Simulation summary

formula	space group	case	method	remark	result	lab value
orthorhombic V3Cu7Li2Te12	Cmm2	temperature: 300	r2SCAN+rVV10	-	lattice thermal conductivity in its best direction at 300 K by the Boltzmann equation in r2SCAN 1.39 W/(m K); mean lattice thermal conductivity with one isotope of each element at 300 K by the Boltzmann equation in r2SCAN 1.04 W/(m K); share of the heat-carrying phonons' scattering that is by four-phonon collisions at 300 K by the Boltzmann equation in r2SCAN 22.7 %; free path beyond which half of the heat is carried at 300 K by the Boltzmann equation in r2SCAN 32.1 nm; lattice thermal conductivity along a at 300 K by the Boltzmann equation in r2SCAN 1.05 W/(m K); lattice thermal conductivity along b at 300 K by the Boltzmann equation in r2SCAN 1.39 W/(m K)	-
tetragonal In2NaCsTe4	P4/mcc	-	Meep, on r2SCAN+rVV10 with the gap of HSE06	-	wire-grid extinction ratio at 248 nm 55.1 dB; wire-grid transmittance at 248 nm 41 %	-
tetragonal ZnCd2Te3	P4_2/mmc	-	r2SCAN+rVV10	-	formation energy -0.34 eV/atom	-
hexagonal Ba3Nb3O12B2	P-62m	-	r²SCAN	the magnetic order is undecided	magnetic moment 0.15 μB/atom	-
orthorhombic BeO	Pnma	compare: structure	PBEsol	-	volume in PBEsol 7.09 Å³ per atom; formation energy in PBEsol -2.762 eV per atom	BeO (P63mc): volume 6.90 Å³/atom (diffraction), formation enthalpy -609.4 kJ/mol (298 K, Kubaschewski thermochemical tables)
triclinic ordered Ga0.5Al1.5O3	P-1	-	r²SCAN	-	volume 9.6 Å³/atom	-
monoclinic YSb3Se6	P2_1/m	-	r2SCAN with the gap of HSE06, with independent particles	-	highest principal refractive index at 1310 nm 3.53	-
CoNi2	Immm	-	r²SCAN	-	shear modulus 102 GPa; Young's modulus 266 GPa	-
LiNdTe5Se	Pmmn	-	r²SCAN	-	spin polarisation of the current, negative for the minority spin 0.00 %; lowest plasma frequency of any direction 0.18 eV; highest plasma frequency of any direction 9.04 eV; resistivity times mean free path 14.2 10⁻¹⁶ Ω m²; resistivity times mean free path, along the best axis 9.3 10⁻¹⁶ Ω m²; root-mean-square Fermi velocity 14.39 10⁵ m/s	-
tetragonal SnSb2	P4/mmm	start: PBEsol	G0W0@PBEsol	-	lifetime of electrons at 2 eV by G0W0 from PBEsol 12.9 fs; inelastic mean free path of electrons at 2 eV by G0W0 from PBEsol 19.0 nm; lifetime of holes at 2 eV by G0W0 from PBEsol 8.1 fs; inelastic mean free path of holes at 2 eV by G0W0 from PBEsol 9.5 nm; inelastic mean free path of electrons at 5 eV by G0W0 from PBEsol 3.5 nm	-
TlNi3ScHf3Te8	Cm	-	HSE06	-	theoretical band gap 0.64 eV	-
orthorhombic Al3Ge10P3	Pmm2	(142) surface	r2SCAN+rVV10	may be polar	surface energy 1.26 J/m2	-
monoclinic Au2AgNa3Se3	C2/m	-	DD-r2SCANH with spin-orbit coupling	-	excess of the least direct gap over the band gap by DD-r2SCANH 0.19 eV	-
monoclinic Os4Re4Ge13	C2/c	-	r²SCAN	-	bulk modulus 203 GPa	-
orthorhombic IrRhZr2GeTe	Pmm2	(112) surface	r²SCAN	may be polar	surface energy 1.68 J/m2	-
monoclinic Ni3CoSi8	C2/m	-	r²SCAN	-	magnetic moment 0.00 μB/atom	-
tetragonal Zn4Zr5	I4/mmm	(109) surface	r²SCAN	-	surface energy 1.78 J/m2	-
hexagonal NF3	P6_3mc	(10-12) surface	r2SCAN+rVV10	-	surface energy 0.09 J/m2	-
orthorhombic Ru2Ca2O7	Ima2	-	r²SCAN	-	magnetic moment 0.00 μB/atom	-
monoclinic TiPt2O6	C2/m	temperature: 300	r2SCAN+U	-	lattice thermal conductivity in its best direction at 300 K by the Boltzmann equation in r2SCAN+U 59.01 W/(m K); mean lattice thermal conductivity with one isotope of each element at 300 K by the Boltzmann equation in r2SCAN+U 31.74 W/(m K); share of the heat-carrying phonons' scattering that is by four-phonon collisions at 300 K by the Boltzmann equation in r2SCAN+U 6.0 %; free path beyond which half of the heat is carried at 300 K by the Boltzmann equation in r2SCAN+U 102.7 nm; lattice thermal conductivity along a at 300 K by the Boltzmann equation in r2SCAN+U 22.06 W/(m K); lattice thermal conductivity along b at 300 K by the Boltzmann equation in r2SCAN+U 59.01 W/(m K)	-
cubic W3Nb	Pm-3n	(210) surface	r²SCAN	-	surface energy 3.11 J/m2	-
trigonal Cr2Ni2Ge2O9	P-3c1	-	r2SCAN+U	-	volume 9.7 Å³/atom	-
orthorhombic SiC	Pbam	carriers: holes	a thermal average over PBEsol's bands (fitted to HSE06's)	-	holes' conductivity mass on HSE06's bands 0.890 mₑ	-
chrisstanleyite (Pd3Ag2Se4)	-	temperature: 300	Boltzmann equation in the hybrid HSE06	k-mesh untested	mean lattice thermal conductivity at 300 K by the Boltzmann equation in HSE06 1.29 W/(m K); lattice thermal conductivity in its worst direction at 300 K by the Boltzmann equation in HSE06 1.20 W/(m K); ratio of the best direction's lattice thermal conductivity to the worst's at 300 K by the Boltzmann equation in HSE06 1.22	-
cubic AlFe5S8	F-43m	-	PBEsol	-	theoretical band gap 0.00 eV	-
cubic Sn2Mg7Sb2	Fd-3m	-	r2SCAN+rVV10	-	volume 27.1 Å³/atom	-
hexagonal MoV3N4	P6_3/mmc	-	r²SCAN	-	shear modulus 248 GPa; Young's modulus 594 GPa	-
triclinic Al2Sc5LuLa8O24	P-1	-	r²SCAN	-	Young's modulus 223 GPa	-
α-SnS	Pnma	-	HSE06	-	theoretical least direct gap 1.54 eV	smallest direct gap 1.3 eV (orthorhombic, approximate)
orthorhombic Na3C6S	Pmmn	-	a learned potential, harmonic, on a structure that the potential relaxed and DFT didn't	-	lowest optical phonon at Γ (negative if imaginary) by a learned potential -6 cm⁻¹; highest phonon at Γ without the LO shift by a learned potential 1487 cm⁻¹; lowest phonon among the waves that double the cell (negative if imaginary) by a learned potential -6 cm⁻¹; top of the phonon spectrum by a learned potential 1497 cm⁻¹	-
tetragonal YGdH2O2	I-42d	temperature: 300	Boltzmann equation in r2SCAN	without scattering by spins	mean lattice thermal conductivity at 300 K by the Boltzmann equation in r2SCAN 20.46 W/(m K); lattice thermal conductivity in r2SCAN at 300 K in the worst direction 20.4 W/(m K); ratio of the best direction's lattice thermal conductivity to the worst's at 300 K by the Boltzmann equation in r2SCAN 1.01	-
tetragonal VCoO4	I4_1md	-	r2SCAN+U	-	density 5.22 g/cm³; energy above competing phases 76 meV/atom	-